{"compound": "CdCaF4", "space_group": "P4/mmm", "system": "m/n superlattice, m = 1, n = 1", "method": "PET-MAD-S 1.6 (machine-learned potential)", "formation energy per atom [eV/atom]": -3.39}
{"compound": "Sn2Ti3HfC6", "space_group": "P3m1", "method": "hybrid DFT (HSE06)", "remark": "doubtful: it includes the strain energy of another functional's geometry", "formation energy per atom [eV/atom]": 0.08}
{"compound": "InNi3", "space_group": "I4/mmm", "lab value": "InNi3 (P63/mmc): formation enthalpy = -47.1 kJ/mol, or -0.122 eV per atom (at 298 K)", "method": "DFT (LDA)", "formation energy per atom [eV/atom]": -0.08}
{"compound": "calcium fluoride", "space_group": "Pnnm", "lab value": "CaF2 (Fm-3m): formation enthalpy = -1228 kJ/mol (298 K)", "method": "DFT (PBEsol)", "formation energy per atom [eV/atom]": -3.89}
{"compound": "Ag2Ru4WTa", "space_group": "C2/m", "method": "DFT (r2SCAN)", "formation energy per atom [eV/atom]": 0.25}
{"compound": "MgGeF4", "space_group": "Amm2", "method": "PET-MAD-S 1.6 (machine-learned potential)", "formation energy per atom [eV/atom]": -2.78}
{"compound": "CuGa3P2Se2", "space_group": "P-4m2", "method": "DFT (r2SCAN)", "formation energy per atom [eV/atom]": -0.54}
{"compound": "CdCu2SiSe4", "space_group": "I-42m", "method": "DFT (r2SCAN)", "formation energy per atom [eV/atom]": -0.47}
{"compound": "ZrBi2MgO6", "space_group": "R-3", "method": "DFT (r2SCAN)", "formation energy per atom [eV/atom]": -2.27}
{"compound": "PdTi3", "space_group": "I4/mmm", "method": "hybrid DFT (HSE06)", "remark": "doubtful: it includes the strain energy of another functional's geometry", "formation energy per atom [eV/atom]": -0.21}
{"compound": "In2CaBaAsP", "space_group": "C2/m", "method": "DFT (PBEsol)", "formation energy per atom [eV/atom]": -0.67}
{"compound": "SnCd3Te4", "space_group": "I-42m", "method": "DFT (r2SCAN)", "formation energy per atom [eV/atom]": -0.39}
{"compound": "Pb2Li2S3", "space_group": "C2/m", "method": "DFT (r2SCAN)", "formation energy per atom [eV/atom]": -1.02}
{"compound": "NbAlPb2O6", "space_group": "Fm-3m", "method": "hybrid DFT (HSE06)", "formation energy per atom [eV/atom]": -2.22}
{"compound": "W2InRbO8", "space_group": "P-3m1", "method": "DFT (r2SCAN)", "formation energy per atom [eV/atom]": -2.25}
{"compound": "ZnAgSc4", "space_group": "P4/mmm", "method": "hybrid DFT (HSE06)", "remark": "doubtful: it includes the strain energy of another functional's geometry", "formation energy per atom [eV/atom]": -0.19}
{"compound": "β-lead(II) oxide", "space_group": "Pbcm", "lab value": "formation enthalpy = -218.06 kJ/mol (yellow, powder, 298.15 K, reaction calorimetry)", "method": "r2SCAN+rVV10", "formation energy per atom [eV/atom]": -1.27}
{"compound": "Al5W", "space_group": "R32", "method": "DFT (LDA)", "formation energy per atom [eV/atom]": -0.16}
{"compound": "HfZr5Ga3N3", "space_group": "Cm", "method": "DFT (PBEsol)", "formation energy per atom [eV/atom]": -1.25}
{"compound": "tricalcium silicate", "space_group": "P-43m", "lab value": "Ca3SiO5 (phase not stated): formation enthalpy = -688.4 kcal/mol (298 K)", "method": "BEEF-vdW", "formation energy per atom [eV/atom]": -3.05}
{"compound": "BiLiSSe", "space_group": "R3m", "method": "DFT (LDA)", "remark": "doubtful: it includes the strain energy of another functional's geometry", "formation energy per atom [eV/atom]": -0.78}
{"compound": "CuInSe2", "space_group": "P3m1", "lab value": "CuInSe2 (I-42d): formation enthalpy = -200 kJ/mol", "method": "DFT (LDA)", "formation energy per atom [eV/atom]": -0.34}
{"compound": "InSr2O3F", "space_group": "P4/nmm", "method": "DFT (r2SCAN)", "formation energy per atom [eV/atom]": -2.81}
{"compound": "ScRhNiCu", "space_group": "F-43m", "method": "mBEEF", "formation energy per atom [eV/atom]": -0.41}
{"compound": "InAu2Bi", "space_group": "Pmmn", "method": "DFT (r2SCAN)", "formation energy per atom [eV/atom]": -0.15}
{"compound": "SnAg3KSe4", "space_group": "P-43m", "method": "PBEsol+SOC", "formation energy per atom [eV/atom]": -0.25}
{"compound": "Ag2CdSnSe4", "space_group": "I-42m", "lab value": "Ag2CdSnSe4 (orthorhombic, Cmc21): formation enthalpy = -300.8 kJ/mol (298 K, EMF)", "method": "PET-OMAD-S (machine-learned potential)", "formation energy per atom [eV/atom]": -0.29}
{"compound": "Cu2SrP", "space_group": "I-4m2", "method": "DFT (PBEsol)", "formation energy per atom [eV/atom]": -0.41}
{"compound": "NaCsS", "space_group": "P-6m2", "method": "SCAN", "formation energy per atom [eV/atom]": -1.23}
{"compound": "SnZnMg", "space_group": "P63mc", "method": "DFT (r2SCAN)", "formation energy per atom [eV/atom]": -0.08}
{"compound": "GaAl2P3", "space_group": "R3", "method": "PET-OMat-S (machine-learned potential)", "formation energy per atom [eV/atom]": -0.55}
{"compound": "PbTl2HgBr4", "space_group": "C2/m", "method": "r2SCAN+SOC", "formation energy per atom [eV/atom]": -0.89}